Calculated properties

Compound  Symmetry  System  Method  Calculated direct band gap [eV]  measured
alpha-MoTe2  -  +0.5% uniaxial deformation along [11-20]  GLLB-SC  1.345  unstrained MoTe2 (P63/mmc): smallest direct gap = 1.06 eV (spectroscopic ellipsometry)
hexagonal indium sulfide InS  P-6m2, No. 187  (0001) in-plane biaxial strain of +3%  B3PW91  1.298  unstrained InS (β, orthorhombic): smallest direct gap = 2.58 eV
h-BN  P63/mmc, No. 194  +1% uniaxial deformation along [0001]  optB88-vdW  3.452  BN (hexagonal (layered), P63/mmc): smallest direct gap = 6.42 eV (film, 300 K, photocurrent excitation spectroscopy)
tetragonal SiO2  I4/mmm, No. 139  -3% uniaxial deformation along [100]  HSE06@PBE  7.208  unstrained SiO2 (P42/mnm): optical gap = 8.75 eV (single crystal, 290 K, optical absorption threshold)
monoclinic PbGe3S4  Pm, No. 6  lattice parameters set to PbGe3Se4 values  DFT-PBEsol  1.270  -
α-GeTe  -  -  PBE0  1.216  -
monoclinic Ga8P7Sb  Cm, No. 8  -  HSE06@PBE  0.947  -